{"formula": "rhombohedral Zn7S4Se3", "sg": "#160", "case": "+0.75% equibiaxial strain in (0001)", "xc": "DFT-PBEsol", "ε⊥ (normal to the (0001) plane) [%]": -0.454}
{"formula": "monoclinic ordered Ge0.125Si0.875", "sg": "#12", "xc": "DFT-r2SCAN", "calculated band gap Eg [eV]": 0.76}
{"formula": "CdZnTe2", "sg": "P-4m2", "xc": "PBE+D3", "volume per atom [A^3/atom]": 31.5}
{"formula": "monoclinic Ag2CO3", "case": "-2.4% strain along [010], no Poisson relaxation", "xc": "WC", "calculated direct gap Eg,dir [eV]": 1.225}
{"formula": "orthorhombic yttrium hafnium carbide (YHfC4)", "sg": "#47", "case": "+0.5% equibiaxial strain in (001)", "xc": "DFT-PBEsol", "cell parameter a [angstrom]": 2.747, "b-axis lattice constant [angstrom]": 3.633, "c-axis length [angstrom]": 6.111, "D_calc [g cm⁻³]": 8.590, "mean distance to the closest neighbouring atom [angstrom]": 1.890, "min. Y–1NN distance [angstrom]": 2.733}
{"formula": "FePd3", "sg": "P4/mmm", "xc": "PET-OMat-S (machine-learned potential)", "remark": "not the ground state", "bulk modulus [GPa]": 127, "observed": "FePd3 (atomically ordered cubic (Cu3Au type), Pm-3m): bulk modulus 188 GPa (single crystal, high-pressure single-crystal neutron diffraction)"}
{"formula": "tetragonal iron zirconium silicide (Fe2ZrSi2)", "sg": "#139", "case": "-1.2% equibiaxial strain in (001)", "xc": "DFT-PBE", "volume per atom [A^3/atom]": 13.6}
{"formula": "hexagonal tin sulfide (SnS)", "sg": "#187", "xc": "DFT (LDA)", "volume per atom [A^3/atom]": 23.2, "observed": "SnS (Pnma): volume 24.54 Å³/atom (diffraction)"}
{"formula": "tetragonal barium strontium zirconium oxide (BaSrZr2O6)", "sg": "#123", "case": "(001) plane strained biaxially by +3.6%, remaining dimensions unchanged", "xc": "rigid-ion Morse (force field)", "total energy per atom referenced to zero strain [meV per atom]": 47.21, "average of the two in-plane principal stresses (tension taken as positive) [GPa]": 12.90}
{"formula": "tetragonal lithium lutetium chloride (Li2LuCl5)", "sg": "#87", "case": "-2.25% strain along [110], no Poisson relaxation", "xc": "DFT (LDA)", "remark": "doubtful", "harmonic average of the effective mass of holes over crystal directions [m_e]": 1.087}
{"formula": "tetragonal sodium barium tantalum oxide (NaBa2Ta3O10)", "sg": "#123", "xc": "optB86b-vdW", "remark": "doubtful: it includes the strain energy of another functional's geometry", "formation enthalpy [eV atom⁻¹]": -3.04}
{"formula": "trigonal AlGaAsSb", "sg": "#156", "xc": "PET-MAD-S 1.6 (machine-learned potential)", "formation enthalpy [eV atom⁻¹]": -0.31}
{"formula": "Cd3Sn2MgS6", "sg": "P4mm", "xc": "rVV10", "remark": "doubtful", "average DOS within approximately ±0.4 eV of the Fermi level [states/eV per atom]": 0.128}
{"formula": "tetragonal TiAl3 intermetallic", "sg": "#123", "xc": "DFT-r2SCAN", "volume per atom [A^3/atom]": 16.1}
{"formula": "trigonal Ge2SbGaTe5", "sg": "#156", "case": "(0001) plane strained biaxially by +1.6%, remaining dimensions unchanged", "xc": "rev-vdW-DF2", "mean distance to the closest neighbouring atom [angstrom]": 2.950, "min. Sb–1NN distance [angstrom]": 3.020, "longest Sb bond length in the first coordination shell [angstrom]": 3.206}
{"formula": "Sn3SO6", "case": "freestanding sheet, in the unit cell of Pb3SO6", "xc": "DFT (LDA)", "harmonic average of the effective mass of holes over crystal directions [m_e]": 1.085}